First-principles data

compound	space group	system	functional	remark	result	experiment
pyrite-type PdSb₂	-	Ge(Sb) defect, with 6.25% germanium	DFT-PBEsol	-	cell parameter a 6.436 angstrom; average bond length at the dopant site (4 nearest neighbors) 2.623 angstrom; atomic volume change ΔΩ/Ω_0 -1.190 %	-
BeF2	P6222	(10-11) surface, 13.3 Å film	DFT-PBEsol	-	surface energy 0.7 J/m2	-
Ca₂Sr₂SiGe	No. 31	-	PET-MAD-S 1.6 (machine-learned potential)	-	formation energy from the elements -0.7 eV atom⁻¹	-
C15 W₂Hf	-	-	LDA (VWN)	-	D(E) averaged from about 0.4 eV below to about 0.4 eV above E_F 0.464 states/eV per atom	-
Ti₂ZrHfO₈	No. 35	V(Ti)⁰ defect (site 1 of 2), 24-atom simulation cell	DFT (r2SCAN)	doubtful	net spin magnetization integrated over the cell 4 μ_B	-
nisbite (NiSb₂)	-	(001) surface plane, film 9.7 angstroms in thickness	DFT-PBE	-	E_vac − E_F 4.6 eV	-
MoTiC₂	No. 166	Mo(Ti)⁰ defect, 28-atom simulation cell	DFT-PBE	-	mean outward displacement of first-shell atoms from the defect site 0.012 angstrom; max. displacement of host atoms 0.041 angstrom	-
GaSc₅N₆	No. 12	-	DFT-PBE	-	formation energy from the elements -1.6 eV atom⁻¹	-
WMoS₄	No. 187	Nb(W) defect, doped at 1 in 4, biaxially strained by +1.6% in the (0001) plane	rev-vdW-DF2	-	theoretical largest spacing between adjacent energy levels near the Fermi level 0.324 eV; theoretical energy gap between occupied and unoccupied states 0.000 eV	undoped WMoS4 (alloy, P63/mmc): band gap = 1.4 eV (photoluminescence at ambient conditions)
B20 MnSi	-	(001) surface plane, film 9.0 angstroms in thickness	SevenNet-0 (machine-learned potential)	-	surface energy 1.8 J/m2	-
YAl4N5	Immm	-	PET-MAD-S 1.6 (machine-learned potential)	-	maximum phonon frequency at Γ (simulation cell) 820.3 cm⁻¹	-
Al₂Ga₃P₂As₃	No. 160	(112̄0) surface plane, film 8.0 angstroms in thickness	DFT-PBE	-	⟨d_NN⟩ 2.409 angstrom; distance between the top and bottom atomic planes of the slab 6.696 angstrom; closest atom–atom distance 2.331 angstrom	-